LaPdPO (P4/nmm) | r²SCAN | plasma frequency 4.08 eV | rms Fermi velocity 5.80 ×10⁵ m/s | resistivity times mean free path 17.2 ×10⁻¹⁶ Ω m² | lowest plasma frequency 0.46 eV | highest plasma frequency 4.98 eV | resistivity times mean free path along best axis 11.5 ×10⁻¹⁶ Ω m²
Y2C2Te (C2/c) | r²SCAN | plasma frequency 1.76 eV | rms Fermi velocity 3.53 ×10⁵ m/s | resistivity times mean free path 61.2 ×10⁻¹⁶ Ω m² | lowest plasma frequency 1.07 eV | highest plasma frequency 2.08 eV | resistivity times mean free path along best axis 45.8 ×10⁻¹⁶ Ω m²
GaIr₂Ni₅ (Fmmm) | r²SCAN | plasma frequency 4.36 eV | rms Fermi velocity 2.87 ×10⁵ m/s | resistivity times mean free path 9.16 ×10⁻¹⁶ Ω m² | lowest plasma frequency 4.03 eV | highest plasma frequency 4.74 eV | resistivity times mean free path along best axis 7.88 ×10⁻¹⁶ Ω m²
Au₇Cu₅ (C2/m) | r²SCAN | plasma frequency 7.22 eV | rms Fermi velocity 10.6 ×10⁵ m/s | resistivity times mean free path 10.3 ×10⁻¹⁶ Ω m² | lowest plasma frequency 7.00 eV | highest plasma frequency 7.38 eV | resistivity times mean free path along best axis 9.43 ×10⁻¹⁶ Ω m²
In (Cmcm) | r²SCAN | plasma frequency 9.87 eV | rms Fermi velocity 15.1 ×10⁵ m/s | resistivity times mean free path 7.89 ×10⁻¹⁶ Ω m² | lowest plasma frequency 9.19 eV | highest plasma frequency 10.31 eV | resistivity times mean free path along best axis 7.14 ×10⁻¹⁶ Ω m²; vs experiment: In (I4/mmm): plasma energy 10.9 eV (unrestricted Drude plus two-Lorentz fit)
ZnZrMg₂ (P4mm) | r²SCAN | plasma frequency 4.44 eV | rms Fermi velocity 5.60 ×10⁵ m/s | resistivity times mean free path 14.9 ×10⁻¹⁶ Ω m² | lowest plasma frequency 2.68 eV | highest plasma frequency 5.10 eV | resistivity times mean free path along best axis 11.4 ×10⁻¹⁶ Ω m²
Pd₉Nb₂Hf (I4/mmm) | r²SCAN | plasma frequency 4.07 eV | rms Fermi velocity 5.26 ×10⁵ m/s | resistivity times mean free path 16.8 ×10⁻¹⁶ Ω m² | lowest plasma frequency 2.68 eV | highest plasma frequency 4.61 eV | resistivity times mean free path along best axis 13.0 ×10⁻¹⁶ Ω m²
CuRhLaSi₂ (I4̄m2) | r²SCAN | plasma frequency 4.56 eV | rms Fermi velocity 4.53 ×10⁵ m/s | resistivity times mean free path 12.3 ×10⁻¹⁶ Ω m² | lowest plasma frequency 3.99 eV | highest plasma frequency 5.53 eV | resistivity times mean free path along best axis 9.80 ×10⁻¹⁶ Ω m²
In₂AuPd₂ (P4/mbm) | r²SCAN | plasma frequency 5.81 eV | rms Fermi velocity 8.32 ×10⁵ m/s | resistivity times mean free path 13.0 ×10⁻¹⁶ Ω m² | lowest plasma frequency 5.67 eV | highest plasma frequency 6.08 eV | resistivity times mean free path along best axis 10.8 ×10⁻¹⁶ Ω m²
TaTi₄Hf (C2/m) | r²SCAN | plasma frequency 3.07 eV | rms Fermi velocity 2.29 ×10⁵ m/s | resistivity times mean free path 12.7 ×10⁻¹⁶ Ω m² | lowest plasma frequency 2.41 eV | highest plasma frequency 3.40 eV | resistivity times mean free path along best axis 10.5 ×10⁻¹⁶ Ω m²
Cu₃LaBa₂O₇ (P4mm) | r²SCAN | plasma frequency 1.53 eV | rms Fermi velocity 3.60 ×10⁵ m/s | resistivity times mean free path 79.0 ×10⁻¹⁶ Ω m² | lowest plasma frequency 0.04 eV | highest plasma frequency 1.87 eV | resistivity times mean free path along best axis 52.7 ×10⁻¹⁶ Ω m²
GaLu₃Se₂ (Immm) | r²SCAN | plasma frequency 2.93 eV | rms Fermi velocity 6.54 ×10⁵ m/s | resistivity times mean free path 38.0 ×10⁻¹⁶ Ω m² | lowest plasma frequency 2.44 eV | highest plasma frequency 3.34 eV | resistivity times mean free path along best axis 29.9 ×10⁻¹⁶ Ω m²
GaPd₃Sr₄ (Pmm2) | r²SCAN | plasma frequency 2.96 eV | rms Fermi velocity 4.99 ×10⁵ m/s | resistivity times mean free path 30.5 ×10⁻¹⁶ Ω m² | lowest plasma frequency 1.91 eV | highest plasma frequency 3.65 eV | resistivity times mean free path along best axis 21.5 ×10⁻¹⁶ Ω m²
Ir₆PuSi₄ (P6̄m2) | r²SCAN | plasma frequency 1.34 eV | rms Fermi velocity 1.51 ×10⁵ m/s | resistivity times mean free path 45.3 ×10⁻¹⁶ Ω m² | lowest plasma frequency 1.23 eV | highest plasma frequency 1.54 eV | resistivity times mean free path along best axis 35.9 ×10⁻¹⁶ Ω m²
Ga₂ZnNiSc₄ (R3̄m) | r²SCAN | plasma frequency 3.29 eV | rms Fermi velocity 4.00 ×10⁵ m/s | resistivity times mean free path 19.3 ×10⁻¹⁶ Ω m² | lowest plasma frequency 3.22 eV | highest plasma frequency 3.42 eV | resistivity times mean free path along best axis 18.1 ×10⁻¹⁶ Ω m²
BiSn₆Ir₅ (I4mm) | r²SCAN | plasma frequency 1.61 eV | rms Fermi velocity 3.80 ×10⁵ m/s | resistivity times mean free path 78.3 ×10⁻¹⁶ Ω m² | lowest plasma frequency 1.47 eV | highest plasma frequency 1.68 eV | resistivity times mean free path along best axis 73.1 ×10⁻¹⁶ Ω m²
Sc4Hf2Al3N3 (C2/c) | r²SCAN | plasma frequency 3.37 eV | rms Fermi velocity 4.38 ×10⁵ m/s | resistivity times mean free path 20.3 ×10⁻¹⁶ Ω m² | lowest plasma frequency 1.68 eV | highest plasma frequency 3.99 eV | resistivity times mean free path along best axis 15.0 ×10⁻¹⁶ Ω m²
La3SbTe2 (Immm) | r2SCAN+rVV10 | plasma frequency 4.19 eV | rms Fermi velocity 6.57 ×10⁵ m/s | resistivity times mean free path 18.9 ×10⁻¹⁶ Ω m² | lowest plasma frequency 4.02 eV | highest plasma frequency 4.43 eV | resistivity times mean free path along best axis 17.4 ×10⁻¹⁶ Ω m²
BaK₈Te₆ (I4̄2m) | r2SCAN+rVV10 | plasma frequency 2.22 eV | rms Fermi velocity 4.30 ×10⁵ m/s | resistivity times mean free path 109 ×10⁻¹⁶ Ω m² | lowest plasma frequency 0.41 eV | highest plasma frequency 3.79 eV | resistivity times mean free path along best axis 50.5 ×10⁻¹⁶ Ω m²
Ca5Ga2Ge (I4/mcm) | r²SCAN | plasma frequency 1.95 eV | rms Fermi velocity 2.50 ×10⁵ m/s | resistivity times mean free path 35.6 ×10⁻¹⁶ Ω m² | lowest plasma frequency 1.85 eV | highest plasma frequency 2.00 eV | resistivity times mean free path along best axis 34.9 ×10⁻¹⁶ Ω m²
AlSc₄N₂S (P6̄m2) | r²SCAN | plasma frequency 3.42 eV | rms Fermi velocity 4.17 ×10⁵ m/s | resistivity times mean free path 17.9 ×10⁻¹⁶ Ω m² | lowest plasma frequency 1.05 eV | highest plasma frequency 4.12 eV | resistivity times mean free path along best axis 12.3 ×10⁻¹⁶ Ω m²
Ga₃AgSr₂Ge₄ (P4̄m2) | r²SCAN | plasma frequency 4.78 eV | rms Fermi velocity 8.17 ×10⁵ m/s | resistivity times mean free path 20.2 ×10⁻¹⁶ Ω m² | lowest plasma frequency 1.54 eV | highest plasma frequency 5.75 eV | resistivity times mean free path along best axis 14.3 ×10⁻¹⁶ Ω m²
ScZr (Cmcm) | r²SCAN | plasma frequency 3.59 eV | rms Fermi velocity 3.60 ×10⁵ m/s | resistivity times mean free path 14.4 ×10⁻¹⁶ Ω m² | lowest plasma frequency 3.19 eV | highest plasma frequency 3.86 eV | resistivity times mean free path along best axis 12.8 ×10⁻¹⁶ Ω m²
In₃AgLa (I4mm) | r²SCAN | plasma frequency 3.62 eV | rms Fermi velocity 7.33 ×10⁵ m/s | resistivity times mean free path 30.8 ×10⁻¹⁶ Ω m² | lowest plasma frequency 2.02 eV | highest plasma frequency 4.19 eV | resistivity times mean free path along best axis 23.9 ×10⁻¹⁶ Ω m²